* In2CS [No. 156], Ti-on-In substitution (4-fold site), at a (0001) biaxial strain of +1% (ordered structure's axes), site fraction 1/18: DFT (PBEsol) maximum atom-resolved spin moment 0.434 μB
* GaInNAs [No. 156]: DFT (PBEsol) lattice constant a 3.751 Å, c-axis lattice parameter 6.189 Å, density ρ 6.022 g/cm^3, average nearest-neighbor distance 2.131 Å, closest atom–atom distance 1.945 Å
* Al3Ir(11-20) slab [No. 166], 5.8 Å thick layer: SevenNet-l3i5 (machine-learned potential) surface energy γ 1.23 J/m²
* Ga2TeSe [No. 160]: PBE+D3(BJ) calculated electronic band gap 0.34 eV [experiment: GaTe0.5Se0.5 (alloy, monoclinic, C2/m): band gap = 1.8 eV (nanostructure, photoluminescence)]
* CsBSe3 [P21/c], (001) surface, 12.2 Å film: HSE06@PBE ionization potential 5.12 eV
* PtSeTe [P3m1]: DFT (PBE) formation enthalpy -0.38 eV/atom
* L12 Fe3Pt [Pm-3m]: DFT (PBEsol) formation enthalpy -0.04 eV/atom
* In4Se3S [No. 8]: r2SCAN+D3(BJ) effective mass of electrons 0.13 m_0
* indium(III) antimonide(110) slab, 9.4 Å thick layer: PBE+D3(BJ) (remark: doubtful: it includes the strain energy of another functional's geometry) surface energy γ 0.52 J/m²
* AlInGaAs3 [Cc]: DFT (r2SCAN) effective mass of electrons 0.07 m_0
* alpha-Ta2C [P-3m1], (10-10) surface, 13.4 Å film: DFT (PBEsol) density of states within about 0.2 eV of the Fermi energy 0.638 states/eV per atom
* Cr2Li3NaO8 [No. 12]: DFT (PBEsol) formation enthalpy -2.04 eV/atom
* Ga7InSe8 [No. 1], neutral Ga vacancy (site 4 of 7), 32-atom supercell, referenced to the pure elements: PBE+D4 (remark: doubtful: it includes the strain energy of another functional's geometry) formation energy E_f 2.33 eV
* α-NaFeO2-type NaInO2 [R-3m], neutral O interstitial, under +2.4% of biaxial strain in the (0001) plane (on the ordered crystal's own axes), 28-atom cell: PBE+D4 calculated largest spacing between adjacent energy levels near the Fermi level 1.260 eV, calculated E_gap (HOMO-LUMO) 1.260 eV [experiment: undoped NaInO2 (R-3m): band gap = 3.9 eV (powder)]
* InAlN2 [No. 8]: DFT (PBE) density ρ 5.406 g/cm^3, average nearest-neighbor distance 1.970 Å, lattice constant a 5.803 Å, unit cell dimension b 10.02 Å, c-axis lattice parameter 5.385 Å, β (conventional cell) 90.00 °
* VTi2HfO8 [No. 6], neutral O vacancy (site 4 of 8), 24-atom host supercell: hybrid DFT (HSE06) calculated E_gap (HOMO-LUMO) 1.415 eV, total spin moment per cell 4 μB, maximum atom-resolved spin moment 1.392 μB
* Ga8Se5S3 [Cm], neutral Se vacancy (site 1 of 5), 32-atom cell: PBE+D3(BJ) calculated largest spacing between adjacent energy levels near the Fermi level 0.350 eV, calculated E_gap (HOMO-LUMO) 0.350 eV
* tetragonal AGS(110) slab, 4.0 Å thick layer: DFT (PBEsol) ionization potential 6.29 eV
* SnGeS2 [Pmc21], sheet, 5 layers: rev-vdW-DF2 (remark: doubtful) ionization potential 3.51 eV
* Ge4SSe3 [Pm], Al substituting for Ge (site 1 of 4), 12.5% Al: hybrid DFT (HSE06) total spin moment per cell 1 μB, maximum atom-resolved spin moment 0.178 μB
* WMo3S8 [P-6m2], neutral W interstitial, 48-atom cell: rVV10 largest displacement of a host atom 0.245 Å
* Y3LaP4(100) slab [No. 139], 8.7 Å thick layer: DFT (PBE) average nearest-neighbor distance 2.815 Å, slab thickness between the outermost nuclei 5.945 Å, closest atom–atom distance 2.745 Å
* hexagonal close-packed magnesium metal(0001) slab, 7.7 Å thick layer: DFT (PBE) calculated electronic band gap 0.00 eV [experiment: bulk Mg (P63/mmc): band gap = 0 eV (a metal, no gap)]
* GaCoAgO3(100) slab [No. 31], 6.0 Å thick layer: DFT (PBE) surface energy γ 0.45 J/m²